First-principles data

[r2SCAN meta-GGA] tetragonal AgBe2InTe4 (I-4, tetragonal): net spin moment = 0.0 μ_B/atom
[r²SCAN+rVV10] triclinic ordered W0.5Mo0.5O3 (P1, triclinic): net spin moment = 0.0 μ_B/atom
[DD-r²SCANH] tetragonal sodium tetrafluoroborate (I-42m, tetragonal): computed band gap E_g = 15.3 eV
[r²SCAN+rVV10] hexagonal Tl3OBr (P6_3/mmc, hexagonal): electron effective mass = 0.28 m_e
[r²SCAN+rVV10] tetragonal BaCu6P2 (P4/mmm, tetragonal): ρ = 6.80 g/cc, formation energy ΔE_cp relative to the most competing phases = 3 meV atom⁻¹, cohesive energy = 4.17 eV atom⁻¹, DOS at the Fermi level = 0.30 per eV per atom
[r²SCAN+rVV10] tetragonal tungsten oxytetrabromide (I4, tetragonal): ρ = 5.49 g/cc, formation energy ΔE_cp relative to the most competing phases = -31 meV atom⁻¹, cohesive energy = 3.86 eV atom⁻¹
[r2SCAN meta-GGA] monoclinic UO2(SO3) (P2_1/m, monoclinic): net spin moment = 0.0 μ_B/atom
[r²SCAN+rVV10] orthorhombic NaAuSe (Cmme, orthorhombic): computed band gap E_g = 2.2 eV
[r²SCAN+rVV10] orthorhombic tin(II) iodide (Pnma, orthorhombic): volume = 39 Å^3/atom
[r²SCAN with independent particles and HSE06's gap, where absorption reaches 1 per μm] antifluorite K2Se (Fm-3m) (remark: by direct transitions alone, 0.12 eV above the indirect gap): photon energy at which the absorption coefficient reaches 1 μm⁻¹ = 3.13 eV
[DFT (PBEsol)] tetragonal CaPdN (P4_2/mmc, tetragonal): logarithmic average phonon frequency ω_log = 24.7 meV, λ × mean-squared phonon energy = 192 meV²
[HSE06 hybrid DFT] tetragonal Li2BiInTe4 (I-42m, tetragonal): computed band gap E_g = 0.5 eV
[HSE06 hybrid DFT] MgIn2F4 (I4/mmm): computed band gap E_g = 3.4 eV
[a calculation of effective masses (r²SCAN on HSE06+D3's structure, without spin-orbit coupling)] alpha-zirconium nitride chloride: hole effective mass in the heaviest direction = 28.25 m_e, hole density-of-states effective mass = 1.48 m_e, vertical energy spacing from the valence band edge to the next band below = 0.98 eV, minimum VB1–VB2 splitting over states near the VBM = 0.95 eV
[r²SCAN+rVV10] tetragonal Ba3TiS5 (I4/mcm, tetragonal): ρ = 4.19 g/cc, formation energy ΔE_cp relative to the most competing phases = -13 meV atom⁻¹, cohesive energy = 5.22 eV atom⁻¹
[phonons alone in r²SCAN, at 300 K] rhombohedral NaNbWB6 (R3m, rhombohedral): mean free path of conduction electrons at 300 K with the r2SCAN meta-GGA = 22.9 nm
[r2SCAN meta-GGA] rhombohedral AlGeTe3 (R-3, rhombohedral), temperature: 300, doping: 19: Fermi surface complexity factor at an electron concentration of 10¹⁹ cm⁻³ and 300 K = 6.3, n-type power factor anisotropy at 300 K (best-axis peak over worst-axis value at the same doping) = 10.9, N_v*K* (p-type, 10¹⁹ cm⁻³, 300 K) = 3.2, ratio of the maximum p-type power factor along the best axis to the worst-axis power factor at the same carrier concentration and 300 K = 1.6
[r²SCAN, of the electrons alone, at long wavelengths] triclinic Na2Te5 (P-1, triclinic): Δn = 2.145, RI = 4.140
[r2SCAN meta-GGA] tetragonal lithium aluminate (I4_1/amd, tetragonal): volume = 8 Å^3/atom [observed: LiAlO2 (P41212): volume = 10.52 Å³/atom (diffraction)]
[r²SCAN+rVV10] chalcopyrite ZnSnAs2 (I-42d): ρ = 5.55 g/cc, formation energy ΔE_cp relative to the most competing phases = -98 meV atom⁻¹, cohesive energy = 3.07 eV atom⁻¹ [observed: density = 5.53 g/cm³ (298 K, pycnometry)]
[HSE06+D3] Hg2I2ClF (Cm): computed band gap E_g = 3.1 eV
[r2SCAN meta-GGA] trigonal Co2Ga3 (P-3m1, trigonal) (remark: the magnetic order is undecided): net spin moment = 0.3 μ_B/atom
[r2SCAN meta-GGA] tetragonal lanthanum gallate (I4/mcm, tetragonal): enthalpy of formation = -3.0 eV atom⁻¹
[HSE06 hybrid DFT] orthorhombic Lu(BF4)F2 (Pnma, orthorhombic): computed band gap E_g = 9.8 eV
[r2SCAN meta-GGA] cubic Y3MgN (Pm-3m, cubic): r2SCAN electron-phonon resistivity at 300 K in the lowest-resistivity direction = 142.76 μΩ·cm, r2SCAN electrical resistivity anisotropy ratio (max/min) = 1, r2SCAN electron-phonon resistivity at 77 K in the Ziman approximation = 28.34 μΩ·cm, r2SCAN relative temperature coefficient of the electron-phonon resistivity, d(ln ρ)/dT, at 300 K = 0.35 % per K, r2SCAN Drude scattering time τ at 300 K = 11.5 fs, ħω_p (r²SCAN) = 1.73 eV
[rev-vdW-DF2] tetragonal lithium borohydride (I-4, tetragonal): enthalpy of formation = -0.3 eV atom⁻¹ [observed: LiBH4 (Pnma): formation enthalpy = -190.8 kJ/mol (298 K)]
[r2SCAN meta-GGA] cubic CuTi2S4: ρ = 3.84 g/cc, formation energy ΔE_cp relative to the most competing phases = -35 meV atom⁻¹, cohesive energy = 4.94 eV atom⁻¹, DOS at the Fermi level = 0.46 per eV per atom
[r²SCAN+D3, for the best-conducting or the mean polarisation] monoclinic barium pernitride (C2/c, monoclinic): energy ħω_pl of the lowest plasma resonance (highest-conductivity or mean polarisation) = 3.59 eV
[r2SCAN meta-GGA] rhombohedral cesium germanium iodide (R3m, rhombohedral): ρ = 4.37 g/cc, cohesive energy = 2.60 eV atom⁻¹
[r²SCAN+rVV10] NaAlGeO4 (P63): enthalpy of formation = -2.4 eV atom⁻¹
[HSE06 hybrid DFT] orthorhombic KNa2As (Pmmn, orthorhombic): computed direct band gap = 0.68 eV
[r²SCAN+rVV10] monoclinic TlAuBr4 (C2/c, monoclinic): enthalpy of formation = -0.5 eV atom⁻¹